Calculated properties

[PET-MAD-S 1.6 (machine-learned potential)] LiAgBa2Te2F2 (P-4m2): volume = 25 Å³ per atom
[HISS] K3Rb3H4Br2 (C2): volume = 30 Å³ per atom
[DFT (r2SCAN)] Ga2B3NP4 (R3m): volume = 14 Å³ per atom
[rVV10] CH4 (I-43m), at a pressure of 0.5 GPa (remark: doubtful: two programs disagree under rVV10): volume = 8 Å³ per atom
[DFT (r2SCAN)] Li3MgCr2Pd18 (I4mm) (remark: not the ground state): volume = 15 Å³ per atom
[MACE-MPA-0 (machine-learned potential)] orthorhombic CdP2, at a pressure of 2 GPa: volume = 23 Å³ per atom [observed: CdP2 (Pna21) at ambient pressure: volume 23.07 Å³/atom (diffraction)]
[r2SCAN+rVV10] CdSnO2Br2 (P4mm): volume = 19 Å³ per atom
[DFT (r2SCAN)] WMoRuCo5 (Amm2): volume = 12 Å³ per atom
[DFT-PBEsol] Mn2FeNi2CoAl2 (P-4m2): volume = 11 Å³ per atom
[DFT-PBEsol] ordered HfSn0.5Si0.5O4 (Imm2): volume = 11 Å³ per atom
[DFT-PBEsol] B2 CoGa (Pm-3m), at a pressure of 5 GPa: volume = 11 Å³ per atom [observed: CoGa (Pm-3m) at ambient pressure: volume 11.98 Å³/atom (diffraction)]
[BEEF-vdW] Ir4CuPd3 (Fmm2): volume = 15 Å³ per atom